Simulation summary

We ran HSE06@PBE on Cd2SeTe [R3m] and found that its theoretical minimum vertical band gap is 0.779 eV. We ran GGA-PBEsol on CdZn4S5 [R3m] and found that its formation energy from the elements is -0.76 eV per atom. When Mo5CrN6 [C2/m] ((001) plane strained biaxially by -1%) is calculated with GGA-PBEsol, the volume per atom is 9.4 Å³/atom. We ran r²SCAN+D3(BJ) on H2SO3 [P1] and found that its theoretical E_g is 5.86 eV. When Li2CoTi3O8 [R-3m] is calculated with r²SCAN, the magnetic moment is 0.00 Bohr magnetons per atom. When HfMo3N4 [P2/m] is calculated with GGA-PBE, the DOS near E_F (about ±0.2 eV) is 0.449 states/eV per atom. When HfSi3O8 [Fmm2] (at 1.5 GPa) is calculated with GGA-PBEsol, the maximum first-shell Si–neighbour separation r_max is 1.619 Å and the volume strain ε_V is -1.388 %. When 2H-SiC [P63mc] (initially wurtzite) is calculated with r²SCAN, the elastic modulus C33 is 577.6 GPa, the elastic modulus C44 is 165.7 GPa, the ΔE (vs. P63mc phase) is 4.20 meV atom⁻¹, the polycrystalline Poisson's ratio ν (Hill average) is 0.157, the empirically estimated Vickers hardness is 30.57 GPa and the polycrystalline longitudinal elastic wave velocity v_l is 12.43 km s⁻¹. In experiments on SiC (hexagonal, P63mc), the Vickers hardness is 2500 kgf/mm², or 24.52 GPa (load 50-1000 g). In experiments on SiC (phase not stated), the Poisson's ratio is 0.19 (298 K) and the longitudinal speed of sound is 11.7 km/s (ceramic, armour-grade tile, density 3.155 g/cm3, ultrasonic). When rock-salt RbI [Fm-3m] is calculated with MS2, the volume per atom is 51.0 Å³/atom. When RbI (Fm-3m) is measured, the volume is 49.21 Å³/atom (diffraction). When Al3P2As [P3m1] is calculated with GGA-PBE (remark: without LO-TO splitting), the highest-frequency Γ mode without LO–TO splitting is 429 cm⁻¹. When V6Mn7Ga13 [R-3m] is calculated with GGA-PBE, the volume per atom is 14.1 Å³/atom. When Sn2GeC [P3m1] is calculated with rSCAN (remark: doubtful: it includes the strain energy of another functional's geometry), the formation energy from the elements is 0.66 eV per atom. We ran GGA-PBEsol on AlInGa2As4 [P-4m2] (-1.5% uniaxial strain along [110]) and found that its volume per atom is 24.1 Å³/atom. When pyrochlore Pb2Ta2O7 [Fd-3m] is calculated with HSE06@PBE, the theoretical E_g is 3.06 eV. When LiPb [Amm2] is calculated with GGA-PBEsol, the theoretical E_g is 0.00 eV. When CdGe2CuO4 [P4mm] (at 1 GPa) is calculated with DFT-LDA, the DOS near E_F (about ±0.2 eV) is 0.147 states/eV per atom.